Calculated properties

formula & space group & system & theory & remark & result & experiment \\
\hline
trigonal ordered Ga$_{0.5}$Al$_{0.5}$N & P3m1, #156 & (11$\bar{2}$0) face, film thickness 7.9 Å & PBEsol & - & average nearest-neighbor distance 1.863 Å; film thickness (nucleus to nucleus) 6.433 Å; minimum interatomic distance 1.780 Å & - \\
hexagonal AlVC$_{2}$ & P6$_{3}$mc, #186 & - & PET-OMat-S (machine-learned potential) & - & volume per atom 11.8 Å^3/atom & - \\
SrPbCl$_{4}$ & - & slab model of the (11$\bar{2}$0) surface, roughly 8 Å in thickness, a {110} face of the cubic parent, outermost lead substituted with mercury & r2SCAN & - & computed band-gap energy 2.72 eV & - \\
ZrSiC2 & R3m & (11-20) surface, 6.6 Å film & PBE & - & CBM depth below vacuum 2.87 eV & - \\
inverse Heusler Mn2CoAl & F-43m & (110) surface, 6.0 Å film & PBEsol & doubtful & WF 4.81 eV & - \\
hexagonal NaSnSb & P6$_{3}$mc, #186 & neutral tin vacancy (V$_{\mathrm{Sn}}$), 24-atom supercell, elemental reference states & PBEsol & doubtful & E$_{f}$ 1.13 eV & - \\
tetragonal Zr$_{4}$CuHg & P4/mmm, #123 & - & SevenNet-l3i5 (machine-learned potential) & - & enthalpy of formation -0.13 eV per atom & - \\
monoclinic ordered Ge$_{0.2}$Si$_{0.8}$ & C2/m, #12 & aluminum substituting for germanium (Al$_{\mathrm{Ge}}$), 1 of 6 replaced & LDA & - & computed electronic gap between occupied and empty levels 0.000 eV & - \\
trigonal Cu$_{2}$GaAlO$_{4}$ & P$\bar{3}$m1, #164 & neutral aluminum vacancy (V$_{\mathrm{Al}}$), supercell of 32 atoms & PBE+U+D3 & - & total magnetization of the cell 2.999 μB; max. atomic spin moment m$_{s}$ 0.214 μB & - \\
monoclinic ordered Si$_{0.5}$Ge$_{0.5}$ & C2/m, #12 & - & SevenNet-l3i5 (machine-learned potential) & - & enthalpy of formation 0.00 eV per atom & - \\
trigonal ordered Ge$_{0.75}$Sn$_{0.25}$ & P3m1, #156 & - & AM05 & doubtful & density of electronic states g(E) within roughly 0.4 eV on either side of the Fermi level 0.153 states/eV per atom & - \\
Cs2NaScF6 & Fm-3m & (110) surface, 12.1 Å film & rSCAN & - & computed band-gap energy 6.93 eV & - \\
NbW$_{2}$S$_{6}$ & - & freestanding sheet & optB88-vdW & - & WF 5.91 eV & - \\
tetragonal TiRu$_{2}$ & I4$_{1}$/amd, #141 & (001) face, film thickness 11.7 Å & PET-MAD-S 1.6 (machine-learned potential) & - & surface energy 2.52 J m⁻² & - \\
hexagonal GeO$_{2}$ & - & - & SevenNet-l3i5 (machine-learned potential) & - & volume per atom 14.4 Å^3/atom & volume = 13.53 Å³/atom (diffraction) \\
Ni & Fm-3m & (001) surface, 6.9 Å film & WC & - & density of electronic states g(E) within roughly 0.2 eV on either side of the Fermi level 1.775 states/eV per atom; DOS spin polarization near E$_{F}$ -81.02 %; max. atomic spin moment m$_{s}$ 0.734 μB & - \\
monoclinic SnSi$_{5}$C$_{6}$ & Cm, #8 & - & PET-OMat-S (machine-learned potential) & - & bulk modulus 188 GPa & - \\
rhombohedral Ti$_{8}$C$_{5}$ & R$\bar{3}$m, #166 & oxygen substituting for carbon (O$_{\mathrm{C}}$) (site 3 of 3), 1 of 10 replaced & PBEsol & - & density of electronic states g(E) within roughly 0.4 eV on either side of the Fermi level 0.470 states/eV per atom & - \\
tetragonal Pt$_{2}$CuAl$_{6}$ & I4/mmm, #139 & (100) face, film thickness 6.2 Å & PBE & - & surface energy 1.33 J m⁻² & - \\
orthorhombic BaCaZr$_{2}$O$_{6}$ & Imm2, #44 & - & PBEsol & - & volume per atom 13.7 Å^3/atom & - \\
rhombohedral Sc$_{2}$CSe & R$\bar{3}$m, #166 & (11$\bar{2}$0) face, film thickness 3.5 Å & PBEsol & doubtful: it includes the strain energy of another functional's geometry & surface energy 1.21 J m⁻² & - \\
Pt & - & (111) face, film thickness 11.4 Å & PBE & - & density of electronic states g(E) within roughly 0.2 eV on either side of the Fermi level 1.988 states/eV per atom & - \\
C54 TiSi$_{2}$ & - & (100) face, film thickness 6.0 Å & PBEsol & - & WF 4.03 eV & TiSi2 (Fddd): work function = 4 eV (approximate mid-value of reported values) \\
hexagonal NbMoN$_{2}$ & P6$_{3}$/mmc, #194 & - & PBE & - & density of electronic states g(E) within roughly 0.4 eV on either side of the Fermi level 0.303 states/eV per atom & - \\